Computed values

Formula  Space group  System  Theory  Remark  Result  measured
WMoSe4  P-6m2  +1.5% biaxial strain in the (0001) plane  PBE+D3(BJ)  -  volume 20.2 Å³ per atom  -
L12 TiRh$_3$  -  -  DFT-LDA  -  volume 13.4 Å³ per atom  volume 13.96 Å³/atom (diffraction)
Si$_3$GeO$_8$  No. 148  +3% biaxial strain parallel to (0001)  revPBE  -  calculated smallest direct gap 2.033 eV  -
Al$_4$TeSe$_2$S  No. 156  +1.5% [1-100]/[11-20] shear strain  PBE+D3(BJ)  -  electron effective mass 0.44 electron masses  -
alpha-Ti  No. 194  uniaxial strain ε = +0.75% along [0001]  DFT-LDA  -  lowest optical phonon at the zone centre (negative if imaginary) 99.87 cm⁻¹  -
BaCd2PAs  P4mm  -  r2SCAN meta-GGA  -  calculated smallest direct gap 0.784 eV  -
Li$_8$SiGeO$_8$  No. 38  uniaxial strain ε = -0.8% along [010]  DFT (PBEsol)  -  lattice constant a 5.975 Å; lattice constant b 7.606 Å; lattice constant c 7.321 Å; density 2.837 g/cm³; mean distance to the nearest neighbour 1.806 Å; shortest distance from Si to its first shell of neighbours 1.648 Å  -
rock-salt ZrN  Fm-3m  -3% biaxial strain in the (001) plane  r2SCAN meta-GGA  without LO-TO splitting  highest zone-center phonon 573 cm⁻¹  -
LiBeSb  No. 186  -  DFT (PBEsol)  -  formation energy -0.27 eV per atom  -
W$_3$MoO$_{12}$  No. 65  +4.5% [001]/[100] shear strain  DFT-LDA  -  mean distance to the nearest neighbour 1.891 Å; shortest distance from W to its first shell of neighbours 1.892 Å; longest distance from W to its first shell of neighbours 1.901 Å  -
In$_8$Te$_2$Se$_5$S  -  two-dimensional (2D) nanosheet, uniaxial strain ε$_{yy}$ = -1.5%, y in-plane and ⊥ shortest lattice vector  MACE-MPA-0 (machine-learned potential)  -  energy relative to the unstrained cell 1.168 meV/atom; uniaxial stress, positive in tension -0.671 N/m  -
Sr$_4$AgCuO$_8$  No. 12  -4.5% biaxial strain parallel to (001)  DFT (PBE)  -  lattice constant a 12.46 Å; lattice constant b 3.842 Å; lattice constant c 8.163 Å; density 5.736 g/cm³; mean distance to the nearest neighbour 2.064 Å; shortest distance from O to its first shell of neighbours 1.908 Å  -
CaCdZn2O4  Amm2  -1.5% biaxial strain in the (010) plane  PBEsol+SOC  -  calculated band gap 0.78 eV  -
TiAs  No. 194  -2% biaxial strain parallel to (0001)  DFT (PBE)  -  density of states within about 0.2 eV of the Fermi level 0.443 states/eV per atom; energy relative to the unstrained cell 8.003 meV/atom; mean in-plane stress, positive in tension -3.625 GPa  -
Ga2TeSe  P3m1  +1.2% biaxial strain in the (0001) plane  HSE06@PBE  doubtful: the step to a band edge, which was taken from another method's bands, may not hold here  calculated band gap 0.00 eV  GaTe0.5Se0.5 (alloy, monoclinic, C2/m): band gap 1.8 eV (nanostructure, photoluminescence)
BaSb$_2$O$_6$  No. 162  +2.4% (0001) biaxial strain, out-of-plane dimension fixed  CHGNet 0.3.0 (machine-learned potential)  without LO-TO splitting  highest zone-center phonon 586 cm⁻¹  -